First-principles data

We ran DFT-HSE06 on LaTlO3 (P63/mmc) and found that its average volume per atom is 16.4 Å³/atom.
When Li3Te2 (P4mm) is calculated with DFT-r2SCAN, the average volume per atom is 24.6 Å³/atom.
When Al6P4AsSb (P3m1) is calculated with DFT-PBEsol, the average volume per atom is 22.1 Å³/atom.
When chalcopyrite MgSiN2 (I-42d) is calculated with PET-MAD-S 1.6+D3(BJ) (machine-learned potential), the average volume per atom is 10.4 Å³/atom.
We ran MS-B86bl on Fr2AgAsCl6 (Fm-3m) (-2.4% biaxial strain in the (001) plane) and found that its average volume per atom is 30.9 Å³/atom.
When BaZrO3 (barium zirconium oxide) (I4/mcm) (-1.5% biaxial strain in the (001) plane) is calculated with rVV10, the average volume per atom is 14.9 Å³/atom. In experiments on unstrained BaZrO3 (Pm-3m), the volume is 14.73 Å³/atom (diffraction).
When Al2ZrO5 (Cmcm) is calculated with DFT-PBEsol, the average volume per atom is 11.1 Å³/atom.
We ran DFT-r2SCAN on Zr2S (P-3m1) and found that its average volume per atom is 20.3 Å³/atom.
When rock-salt stannous telluride (Fm-3m) (+2% uniaxial strain along [110]) is calculated with DFT-r2SCAN, the average volume per atom is 32.6 Å³/atom. In the lab, unstrained SnTe (Fm-3m) shows a volume of 31.55 Å³/atom (diffraction).
We ran SevenNet-l3i5 (machine-learned potential) on Al3N2As (P3m1) (remark: doubtful: it relaxed to a cell whose proportions differ from the given one's by over 8%) and found that its average volume per atom is 13.3 Å³/atom.
When Bi5SbWO12 (P1) (+3% biaxial strain in the (010) plane) is calculated with CHGNet 0.3.0 (machine-learned potential), the average volume per atom is 16.4 Å³/atom.
We ran DFT-r2SCAN on K2Pt3Se4 (Fmmm) and found that its average volume per atom is 26.4 Å³/atom.
We ran DFT-HSE06 on Al2Sn2Se3S (Fmm2) (-1.5% uniaxial strain along [010]) and found that its average volume per atom is 25.8 Å³/atom.
When Cu2CdSnTe4 (I-42m) (-0.8% uniaxial strain along [001]) is calculated with DFT-PBEsol, the average volume per atom is 29.4 Å³/atom.
When RbBaSrO6Cl (R3m) is calculated with DFT-PBEsol, the average volume per atom is 15.8 Å³/atom.
When ordered Ba0.5Sr0.5F (R-3m) (+1.5% biaxial strain in the (0001) plane) is calculated with optB86b-vdW, the average volume per atom is 28.5 Å³/atom.
We ran r2SCAN+SOC on ordered Ba2Zn0.5Cd0.5 (Cmmm) (-4.5% biaxial strain in the (001) plane) and found that its average volume per atom is 42.7 Å³/atom.
We ran r2SCAN+D3(BJ) on In2GaTeSe2 (P3m1) and found that its average volume per atom is 29.8 Å³/atom.
We ran OFR2 on Ti2MoAu (P4/mmm) and found that its average volume per atom is 16.0 Å³/atom.
We ran rSCAN on C40 TiSi2 (P6222) and found that its average volume per atom is 14.0 Å³/atom. Experiment gives TiSi2 (Fddd) a volume of 14.14 Å³/atom (diffraction).
When TaFePtPd (I-4m2) is calculated with DFT-r2SCAN, the average volume per atom is 14.8 Å³/atom.
We ran revTPSS on AgSnSb (F-43m) and found that its average volume per atom is 25.5 Å³/atom.
We ran AM05 on TiNb2V (F-43m) and found that its average volume per atom is 16.2 Å³/atom.
We ran MACE-MPA-0 (machine-learned potential) on CsKPdGe2 (P-6m2) and found that its average volume per atom is 43.2 Å³/atom.